DFT results

(11$\bar{2}$4)-oriented iron arsenide surface (P6$_3$/mmc) by r²SCAN => electron work function 4.67 eV
Zn$_3$HgO$_4$ (Pmn2$_1$), indium-for-mercury substitution by the study of a defect (r2SCAN, against HSE06's band edges) => ΔE$_f$ of the defect at midgap under optimal growth conditions for its formation -0.68 eV, defect formation energy at mid-gap on the lowest-energy site under the most favorable growth conditions -0.68 eV
α-GaO(OH) (Pnma) by r²SCAN => K$_0$ 141 GPa
Co$_5$TaSc$_2$B$_2$ (P4/mbm) by r²SCAN => computed energy gap 0.00 eV
In2Se5 (C2/m) by r2SCAN+rVV10 => mean atomic volume 27.2 Å3/atom
NiMgGe (Pnma) by r²SCAN => mean atomic volume 14.9 Å3/atom; vs measured: volume = 15.25 Å³/atom (293 K, diffraction)
ZrHf$_3$O$_8$ (P$\bar{1}$) by HSE => computed minimum vertical gap between the valence and conduction bands 5.62 eV, mass density 9.01 g cm⁻³, energy above the lowest-energy combination of other phases 0 meV per atom
rubidium tetraperoxomolybdate(VI) (P2$_1$/c), (001) surface by band alignment in G0W0 (on r2SCAN's bands) (remark: about 0.6 eV more on a face of like energy) => IP (G0W0) 6.47 eV, E$_{vac}$ − E$_{CBM}$ (G0W0, most stable face) 1.96 eV
MgSiAsP (I212121), interstitial Ni by the study of a defect (r2SCAN, against HSE06's band edges) => ΔE$_f$ of the defect at midgap under optimal growth conditions for its formation 1.46 eV, energy to form the interstitial from its elemental reservoir at a mid-gap Fermi level 0.77 eV
Ge$_5$Se$_4$S (C2/m) by HSE => computed energy gap 0.15 eV
(111)-oriented Nb$_3$B$_2$ surface (P4/mbm) by r²SCAN => E$_{surf}$ 3.17 J/m2
beta-silver aluminate by HSE => computed minimum vertical gap between the valence and conduction bands 2.66 eV
Ga3W(NO2)4(NO3)16 (P1), (011) surface by r2SCAN+rVV10 => E$_{surf}$ 0.16 J/m2
sodium molybdate (Fd$\bar{3}$m) by HSE => computed minimum vertical gap between the valence and conduction bands 5.99 eV; vs measured: optical gap = 4.57 eV (absorption edge from [F(R)hv]^2 plot, UV-Vis diffuse reflectance)
ZnLiCl$_3$ (Cmc2$_1$) by HSE => computed minimum vertical gap between the valence and conduction bands 5.88 eV
SnCdAg$_2$SeS$_3$ (Cm) by r²SCAN => mass density 5.09 g cm⁻³, energy above the lowest-energy combination of other phases 7 meV per atom, E$_{coh}$ 3.12 eV/atom